Calculated properties

MACE-MPA-0 (machine-learned potential) gives In4P3As (R-3m) (-1.6% biaxial strain in the (10-10) plane) a cell volume per atom of 21.3 Å^3/atom. SevenNet-0 (machine-learned potential) predicts that Al3BSb4 (P-43m) has a cell volume per atom of 26.7 Å^3/atom. CHGNet 0.3.0 (machine-learned potential) gives Zr2HfSiO8 (Pmm2) a cell volume per atom of 11.1 Å^3/atom. PBE gives RuTaC2 (P4/mmm) a cell volume per atom of 10.7 Å^3/atom. revPBE predicts that beta′-AgZn (Pm-3m) has a cell volume per atom of 16.6 Å^3/atom. Experimentally, it has a volume of 15.72 Å³/atom (diffraction). SevenNet-l3i5 (machine-learned potential) gives InGaN2 (P3m1) (-2% biaxial strain in the (0001) plane) a cell volume per atom of 13.5 Å^3/atom. PBEsol gives PtCu4 (Immm) a cell volume per atom of 12.2 Å^3/atom. MACE-MPA-0 (machine-learned potential) predicts that Zr2CaBaO6 (I-42m) has a cell volume per atom of 14.5 Å^3/atom. PBE gives CaF2-type cobalt disilicide a cell volume per atom of 12.8 Å^3/atom. Measurements on it find a volume of 12.87 Å³/atom (diffraction). revTPSS gives ordered Si0.5Ge0.5 (Cm) (+3.6% equibiaxial strain in (001)) a cell volume per atom of 22.6 Å^3/atom. PBE predicts that cotunnite strontium fluoride has a cell volume per atom of 15.4 Å^3/atom. In the lab, SrF2 (Fm-3m) shows a volume of 16.26 Å³/atom (diffraction). PBE+D3(BJ) predicts that NbSSe (P-6m2) (-1.5% biaxial strain in the (0001) plane) has a cell volume per atom of 18.9 Å^3/atom. vdW-DF-C09 gives InSi2PO8 (I-4m2) a cell volume per atom of 9.9 Å^3/atom. LDA predicts that Al4C2Sn (R3m) (4 GPa) has a cell volume per atom of 14.5 Å^3/atom. PET-OMAD-S (machine-learned potential) gives Nb3Ta3C4N2 (Pm) (+1.5% axial strain in the [001] direction) a cell volume per atom of 11.8 Å^3/atom. PBE+D3(BJ) gives zinc oxide (F-43m) a cell volume per atom of 12.1 Å^3/atom. Measurements on ZnO (P63mc) find a volume of 11.90 Å³/atom (293 K, diffraction). PET-OMat-S (machine-learned potential) gives Al6Ni2TaTi3 (P2/m) a cell volume per atom of 15.0 Å^3/atom. LDA predicts that InGaAsSb (R3m) (+1.5% uniaxial strain along [11-20]) has a cell volume per atom of 27.9 Å^3/atom. PBE predicts that willemite-II silicon nitride (I-43d) has a cell volume per atom of 9.9 Å^3/atom. Experimentally, Si3N4 (P63/m) has a volume of 10.39 Å³/atom (200 K, diffraction). r2SCAN+rVV10 predicts that Si4CSn3 (Pm) (1 GPa) has a cell volume per atom of 21.6 Å^3/atom. SevenNet-0+D3(BJ) (machine-learned potential) predicts that HfZr3Se8 (I-42m) has a cell volume per atom of 23.1 Å^3/atom. PET-OMat-S (machine-learned potential) predicts that Al2Ga6P7As (P3m1) has a cell volume per atom of 21.2 Å^3/atom. PBE gives VHf3O8 (Amm2) a cell volume per atom of 10.9 Å^3/atom. EAM (force field) predicts that Al7Cu3Co4 (P3m1) (-1.6% axial strain in the [11-20] direction) (remark: doubtful: it relaxed to a cell whose proportions differ from the given one's by over 8%) has a cell volume per atom of 13.8 Å^3/atom. MACE-MPA-0 (machine-learned potential) gives Ni2Ti2GeSi3 (Pm) (-1% axial strain in the [100] direction) a cell volume per atom of 13.9 Å^3/atom. PBE+D3(BJ) gives WAsBr (P-6m2) (at 3 GPa) a cell volume per atom of 18.4 Å^3/atom. GFN1-xTB (tight binding) gives ordered Si0.5Sn0.5 (Pmm2) a cell volume per atom of 27.2 Å^3/atom. MACE-MPA-0 (machine-learned potential) predicts that HfTa2C3 (I4/mmm) (+0.8% uniaxial strain along [100]) has a cell volume per atom of 11.6 Å^3/atom. PBEsol gives Zn2MgO3 (C2/m) (+1.6% axial strain in the [100] direction) a cell volume per atom of 9.7 Å^3/atom. LDA gives platinum (Fm-3m) a cell volume per atom of 14.7 Å^3/atom. As measured, it has a volume of 15.09 Å³/atom (diffraction). r2SCAN predicts that TaHf (P-3m1) has a cell volume per atom of 20.2 Å^3/atom. PBE predicts that NiFe5O8 (R-3m) (-0.75% equibiaxial strain in (10-10)) (remark: not the ground state; doubtful) has a cell volume per atom of 9.8 Å^3/atom.